Computed values

Task: estimate the HSE result for B2 CdY.
Answer: V/N 26.4 Å3/atom
As measured, it has a volume of 25.72 Å³/atom (diffraction).

Task: estimate the HSE result for SnGeSe4 (C2).
Answer: calculated minimum direct band gap 2.463 eV

Q: What does MACE-MPA-0 (machine-learned potential) give for monoclinic magnesium tantalate (C2/m)?
A: The polycrystalline shear modulus in the Voigt-Reuss-Hill approximation is 50.06 GPa, the isotropic Young's modulus in the Voigt–Reuss–Hill (VRH) scheme is 129.9 GPa, the Poisson's ratio (Voigt–Reuss–Hill average) is 0.297, the polycrystalline longitudinal elastic wave velocity vl is 4.994 km s⁻¹, the transverse sound velocity vt of the polycrystalline aggregate is 2.681 km s⁻¹ and the Debye temperature from elastic wave velocities is 381.3 K.

Task: estimate the DFT-LDA result for hexagonal ordered Si0.5Sn0.5 (P6_3mc).
Answer: calculated energy band gap 0.35 eV

Task: estimate the DD-RSH-CAM result for monoclinic Al3InP3As (Pm) (lattice parameters set to GaAl3P3As values).
Answer: calculated energy band gap 2.18 eV

Task: estimate the HSE result for Ga4As2BiP (I-4) (+1.6% biaxial strain in the (110) plane, other dimensions held).
Answer: calculated minimum direct band gap 0.403 eV

Task: estimate the LMBJ result for rhombohedral Li2KP (R-3m).
Answer: effective mass of electrons 0.38 m0

Task: estimate the SG4 result for tetragonal Pd6MoMg (P4/mmm).
Answer: ΔHf -0.31 eV atom⁻¹

Task: estimate the HSE result for trigonal ordered Ga0.25In0.75As (P-3m1) ([1-100], [0001] shear strain component = +1.5%).
Answer: total energy per atom referenced to zero strain 0.367 meV per atom and τ_shear 0.304 GPa

Q: What does TASK give for rhombohedral Ge2Sc2Se5 (R3m)?
A: The calculated energy band gap is 0.00 eV.

Q: What does r²SCAN give for monoclinic Sb2STeSe (P2/m) (remark: doubtful: it includes the strain energy of another functional's geometry)?
A: The ΔHf is -0.22 eV atom⁻¹.

Q: What does r²SCAN give for orthorhombic Pt5Rh (Cmmm) (ε_biax = +3% in the (010) plane, all other strains zero)?
A: The DOS within ~0.2 eV of EF is 1.948 states/eV per atom, the total energy per atom referenced to zero strain is 45.05 meV per atom and the ⟨σ∥⟩ (tension positive) is 14.55 GPa.

Q: What does r²SCAN give for orthorhombic Al2B3N4As (Imm2)?
A: The V/N is 9.1 Å3/atom.

Task: estimate the HSE result for monoclinic Cd2BaK2O4 (C2/m).
Answer: lowest ω_opt(Γ) (< 0 if imaginary) 69.87 cm^-1

Q: What does PET-OMat-S (machine-learned potential) give for hcp cobalt?
A: The lowest ω_opt(Γ) (< 0 if imaginary) is 154.3 cm^-1.

Q: What does GGA-PBEsol give for cubic Zn3CaO4 (P-43m)?
A: The elastic stiffness c44 is 41.32 GPa, the Poisson's ratio (Voigt–Reuss–Hill average) is 0.393, the polycrystalline longitudinal elastic wave velocity vl is 5.798 km s⁻¹, the transverse sound velocity vt of the polycrystalline aggregate is 2.432 km s⁻¹ and the Debye temperature from elastic wave velocities is 349.1 K.

Task: estimate the GGA-PBEsol result for tetragonal PdCo3Fe2 (P4mm).
Answer: transverse sound velocity vt of the polycrystalline aggregate 2.954 km s⁻¹ and Debye temperature from elastic wave velocities 435.9 K

Q: What does PET-OMAD-S (machine-learned potential) give for MgZnO2 (P4/nmm) (at 3 GPa)?
A: The V/N is 9.4 Å3/atom.

Q: What does GGA-PBEsol give for tetragonal AuCuPb2O4 (P4/mmm) (lattice parameters set to Ba2CuAuO4 values)?
A: The lowest ω_opt(Γ) (< 0 if imaginary) is -82.41 cm^-1.

Task: estimate the r²SCAN result for Mg3Pt3Ge (R-3m) (on the lattice of Mg3Rh3Ge).
Answer: mean NN distance 2.602 Å and average distance from the Pt site to its 12 nearest neighbors 2.764 Å

Q: What does HSE give for orthorhombic CuCr5 (Cmmm)?
A: The V/N is 11.2 Å3/atom.

Q: What does r²SCAN give for orthorhombic GaYTe2 (Amm2) (remark: doubtful: this method may have relaxed the cell to another structure than the given one)?
A: The calculated energy band gap is 0.50 eV.

Q: What does GGA-PBEsol give for MgZnS2 (P3m1) (+2.4% biaxial strain in the (0001) plane)?
A: The total energy per atom referenced to zero strain is 7.676 meV per atom and the ⟨σ∥⟩ (tension positive) is 2.592 GPa.

Q: What does SevenNet-l3i5 (machine-learned potential) give for rhombohedral Ga7P6Sb (R3m)?
A: The elastic stiffness c44 is 30.59 GPa, the Poisson's ratio (Voigt–Reuss–Hill average) is 0.282, the HV (empirical estimate) is 5.204 GPa, the polycrystalline longitudinal elastic wave velocity vl is 5.140 km s⁻¹, the transverse sound velocity vt of the polycrystalline aggregate is 2.833 km s⁻¹ and the Debye temperature from elastic wave velocities is 335.6 K.